HSE06 predicts that Sr2OS (R-3m) has a calculated bandgap energy of 3.5 eV.

r2SCAN gives Ca2SnO4 (Pbam) (-1.5% equibiaxial strain in (001)) a calculated bandgap energy of 3.6 eV. As measured, unstrained Ca2SnO4 (Pbam) has a band gap of 5.05 eV.

DD-RSH-CAM predicts that monoclinic ZnMoO4 (-3% equibiaxial strain in (100)) has a calculated bandgap energy of 4.7 eV. Experiment gives unstrained ZnMoO4 (P2/c) a band gap of 3.17 eV (powder, diffuse reflectance).

r2SCAN gives YLuVAsO8 (I-4m2) a formation energy of -2.9 eV per atom.

PBEsol gives In4AsPBi2 (I-4) (+0.75% equibiaxial strain in (001)) a mean atomic volume of 32 Å³ per atom.

GAM predicts that Al5N2As3 (R3m) has a DOS within ~0.2 eV of EF of 0.077 states/eV per atom.

PET-MAD-S 1.6 (machine-learned potential) predicts that LiHfIrGe (F-43m) has a K0 of 155 GPa.

r2SCAN+D3(BJ) gives MgNb2O6 (C2/m) (remark: doubtful) an electron effective mass of 1.50 m0.

r2SCAN+SOC predicts that BaZn2SiSn (I4mm) has a formation energy of -0.4 eV per atom.

r2SCAN+rVV10 gives ZrSSe (P21/m) (remark: without LO-TO splitting) a highest Γ-point phonon frequency of 316 cm^-1.

r2SCAN gives CaAgGe (P63/mmc) a formation energy of -0.5 eV per atom.

TM predicts that La2CN2O2 (P-3m1) has a formation energy of -2.2 eV per atom.

PBEsol predicts that GaAlBi2 (I-42d) has a mean atomic volume of 32 Å³ per atom.

r2SCAN predicts that AgCuHgSiTe4 (I-4) has a crystal density of 6.360 g/cm³, a mean nearest-neighbour (NN) spacing of 2.621 Å, a lattice parameter along the a axis of 6.278 Å, a c-axis lattice parameter of 12.06 Å and an average of the 4 shortest interatomic distances from the Si site of 2.551 Å.

PBEsol gives Nb8MoW (P-1) a DOS within ~0.4 eV of EF of 1.127 states/eV per atom, a GH of 44.23 GPa, a Young's modulus E in the Hill approximation of 123.6 GPa, a frequency of the highest optical mode at Γ in the computed cell of 226.7 cm^-1, a mixing enthalpy with respect to I4/m Nb4Mo and I4/m Nb4W of 0.475 meV atom⁻¹ and an isotropic Poisson ratio (VRH) of 0.398.

MACE-MPA-0 (machine-learned potential) gives In4PAsSb2 (I-42m) a K0 of 47 GPa.

r2SCAN predicts that ScTiIr2 (Cmmm) has a calculated bandgap energy of 0.0 eV.

PBEsol+DMFT predicts that AuCoSe2 (P63/mmc) (on the lattice of AuCoS2) has a largest lasting magnetic moment of any d shell in the paramagnetic regime of 0.058 μB, a max. d-shell μ_inst of 1.253 μB and a mass enhancement factor of 1.133.

rev-vdW-DF2 predicts that Ag2HgSiS2Se2 (C2) has a calculated smallest valence-to-conduction band gap at the same k-point of 0.517 eV.

PBEsol gives SrAg2Se2 (I4/mmm) (remark: doubtful) a hole effective mass mh* harmonically averaged over directions of 0.800 m0.

vdW-DF-C09 predicts that L12 Pt3Ni (+2.25% [110]/[001] shear strain) has a DOS within ~0.2 eV of EF of 1.596 states/eV per atom, an avg. Fermi velocity vF of 2.939 10⁵ m/s, a largest single-site spin moment (m_max) of 0.723 μB and a shearing stress of 2.468 GPa.

r2SCAN gives K3NaH2O2Cl2 (Pm) a crystal density of 2.063 g/cm³, a mean nearest-neighbour (NN) spacing of 1.992 Å, a lattice parameter along the a axis of 6.283 Å, a unit-cell parameter b of 4.041 Å, a c-axis lattice parameter of 8.074 Å and a ∠(a, c) of the conventional cell of 105.7 °.

r2SCAN gives MgCu2GeTe2Se2 (Fmm2) a crystal density of 5.207 g/cm³, a mean nearest-neighbour (NN) spacing of 2.487 Å, a lattice parameter along the a axis of 8.400 Å, a unit-cell parameter b of 8.427 Å, a c-axis lattice parameter of 11.48 Å and an average distance between Se and its 4 nearest neighbours of 2.480 Å.

PBEsol predicts that Ruddlesden-Popper Sr2TiO4 (I4/mmm) (+3% [100]/[001] shear strain) has a static dielectric constant ε0 of 63. Experiment gives unstrained Sr2TiO4 (tetragonal Ruddlesden-Popper n=1, I4/mmm) a static permittivity of 39.41 (ceramic, Hakki-Coleman dielectric resonator).